SiGe₁₁ (space group P3m1, no. 156), ε_[11-20] = +0.75%, uniaxial | Tersoff (force field) | V/N: 22.5 Å³/atom
GaVC₂ (space group P6₃mc, no. 186) | PET-OMat-S (machine-learned potential) | V/N: 12.1 Å³/atom
Sb₂Te₃ (space group R-3m, no. 166), pressure: 2 GPa | PBE0 | calculated minimum direct band gap: 0.331 eV
Ca₂HfRuO₆ (space group I4/m, no. 87) | GGA-PBEsol | ΔH_f: -2.67 eV per atom
ordered GeS₀.₅Se₀.₅ (space group Pmmn, no. 59) | GGA-PBEsol | wavenumber of the lowest-lying optical phonon at the Brillouin zone centre (negative if imaginary): -85.96 cm⁻¹
GeBiInTe₄ (space group I-4m2, no. 119) | GGA-PBE | length of lattice vector a: 6.186 Å | unit-cell parameter c: 12.04 Å | density: 6.535 g/cm3 | avg. NN distance r_NN: 2.945 Å | shortest In–X distance (X in the first shell): 2.936 Å | longest In bond length in the first coordination shell: 3.095 Å
TiTa₃Nb₂C₃ (space group Cm, no. 8), -1% biaxial strain parallel to (001) | r²SCAN | electronic DOS in a window of about ±0.2 eV centered on the Fermi energy: 0.303 states/eV per atom | E_strain: 3.922 meV atom⁻¹ | ⟨σ_∥⟩ (tension positive): -4.658 GPa
wurtzite InP | GGA-PBE | calculated band gap: 0.66 eV [expt.: InP (P63mc): band gap = 1.42 eV (nanostructure, 300 K, photoluminescence)]
ordered Mg₀.₅Cd₀.₅S₀.₇₅Se₀.₂₅ (space group Cmmm, no. 65), -1% biaxial strain parallel to (010) | HSE03 | calculated band gap: 0.77 eV
β-NaS (space group P6₃/mmc, no. 194), pressure: 4 GPa | HSE06@PBE | calculated minimum direct band gap: 2.403 eV
ZnCdGaAl3O8 (space group R3m), +1.5% biaxial strain in the (0001) plane, other dimensions held | r²SCAN | calculated band gap: 3.38 eV
Sn2SiGe3 (space group P3m1) | GGA-PBEsol | V/N: 26.2 Å³/atom
TiPtSi₂ (space group Pmn2₁, no. 31), (001) in-plane biaxial strain of +1.5%, no out-of-plane cell relaxation | r²SCAN | electronic DOS in a window of about ±0.2 eV centered on the Fermi energy: 0.412 states/eV per atom
WRuN (space group P4/nmm), +2.4% uniaxial strain along [100] | vdW-DF-cx | calculated band gap: 0.00 eV
SnWO₅ (space group I4mm, no. 107), pressure: 10 GPa | GGA-PBEsol | V/N: 17.1 Å³/atom
Li2TaVO6 (space group R3), on the lattice of Li2TaNbO6 | GGA-PBEsol | calculated band gap: 2.44 eV
ordered In₀.₂Ga₀.₈P (space group I-4m2, no. 119), lattice fixed to that of InGa₄As₅ | GGA-PBEsol | avg. NN distance r_NN: 2.475 Å | average distance from the P site to its 4 nearest neighbors: 2.491 Å
Zr₂CN (space group Fmmm, no. 69) | SevenNet-l3i5 (machine-learned potential) | ΔH_f: -1.35 eV per atom
CuPt-ordered Ga₀.₅Al₀.₅As (space group R3m, no. 160) | LDA (VWN) | calculated band gap: 0.48 eV
Mn₂BiCl (space group P4mm, no. 99) | RPBE | maximum local spin moment: 3.389 μ_B
TiNb3N2 (space group Imm2) | PET-OMat-S (machine-learned potential) | V/N: 13.7 Å³/atom
AlB₅As₆ (space group Pm, no. 6) | GFN1-xTB (tight binding) | V/N: 14.4 Å³/atom
Ta3NbC4 (space group Pm-3m), +2.4% biaxial strain in the (001) plane | GGA-PBE (remark: without LO-TO splitting) | maximum zone-center phonon frequency (no LO-TO splitting): 629 cm⁻¹
LiInTe₂ (space group P3m1, no. 156), +2.25% biaxial strain parallel to (0001) | GGA-PBEsol | V/N: 32.9 Å³/atom
hexagonal-diamond Ge, -1.6% biaxial strain parallel to (10-10) | GFN1-xTB (tight binding) (remark: without LO-TO splitting) | maximum zone-center phonon frequency (no LO-TO splitting): 241 cm⁻¹ [expt.: unstrained Ge (4-layer polytype, P63/mmc): highest zone-centre phonon = 299 cm⁻¹ (powder, Raman)]
Mo3TaS8 (space group P-6m2) | PBE+D3(BJ) | density: 5.690 g/cm3 | avg. NN distance r_NN: 2.417 Å | length of lattice vector a: 3.189 Å | unit-cell parameter c: 24.03 Å | average distance from the Ta site to its 6 nearest neighbors: 2.444 Å
B2 CoFe (space group Pm-3m) | GGA-PBEsol | intraband plasma energy for polarisation parallel to the basal plane: 6.379 eV | ħω_p,c: 6.385 eV | resistivity–mean free path product in the basal plane: 7.143 10⁻¹⁶ Ω m² | ρλ along the c-axis: 7.155 10⁻¹⁶ Ω m²
CaMnSSe (space group Cm, no. 8), ε_[100] = -0.8%, uniaxial | GGA-PBE | maximum local spin moment: 4.647 μ_B
ordered CdS₀.₇₅Te₀.₂₅ (space group P3m1, no. 156), -3.6% biaxial strain parallel to (0001) | GGA-PBEsol | wavenumber of the lowest-lying optical phonon at the Brillouin zone centre (negative if imaginary): 20.91 cm⁻¹
Sr2TiIrO6 (space group P4/mmm) | GGA-PBEsol | ΔH_f: -2.50 eV per atom
WS₃ (space group Pm-3m, no. 221) | LDA | ΔH_f: -0.20 eV per atom
Ta₄C (space group Pm-3m, no. 221) | GGA-PBEsol | calculated band gap: 0.00 eV